Calculated properties

* monoclinic Ru2CuAl6 (space group C2/m), +3% shear strain between [010] and [100]: GGA-PBEsol density of states within about 0.2 eV of the Fermi energy 0.210 states/eV per atom, strain energy per atom 5.134 meV/atom
* rhombohedral Bi (space group R-3m), -0.5% biaxial strain in the (0001) plane: vdW-DF density of states within about 0.2 eV of the Fermi energy 0.111 states/eV per atom, strain energy per atom 0.331 meV/atom, mean biaxial stress (tension positive) -0.257 GPa
* hexagonal Ta2NbN3 (space group P-6), -1.5% biaxial strain in the (10-10) plane: GGA-PBE (remark: doubtful) density of states within about 0.2 eV of the Fermi energy 0.107 states/eV per atom
* Co2NiSi6 (space group I4/mmm), +0.8% biaxial strain in the (110) plane: GGA-PBEsol density of states within about 0.2 eV of the Fermi energy 0.259 states/eV per atom
* antiperovskite Mn3GaC (space group Pm-3m): GGA-PBEsol density of states within about 0.2 eV of the Fermi energy 0.728 states/eV per atom, spin polarization around the Fermi energy -38.28 %, maximum spin magnetic moment on a single atom 1.336 μB, intraband plasma frequency ωp (isotropic average) 3.495 eV, bulk resistivity × MFP, directional mean 11.56 10⁻¹⁶ Ω m²; vs experiment: ordered moment = 1.8 μB (for Mn, in the antiferromagnetic state, by neutron diffraction)
* NiAs-type MoN (space group P63/mmc), +1.5% biaxial strain in the (11-20) plane: r²SCAN density of states within about 0.2 eV of the Fermi energy 0.484 states/eV per atom, avg. Fermi velocity vF 6.858 10⁵ m/s, strain energy per atom 10.29 meV/atom, mean biaxial stress (tension positive) 10.96 GPa
* hexagonal VReS2Te2 (space group P-6m2), +1.5% biaxial strain in the (0001) plane: LDA (VWN) density of states within about 0.2 eV of the Fermi energy 0.550 states/eV per atom
* tetragonal K2ZrWO6 (space group P4/mmm), at 12 GPa: revTPSS density of states within about 0.2 eV of the Fermi energy 0.102 states/eV per atom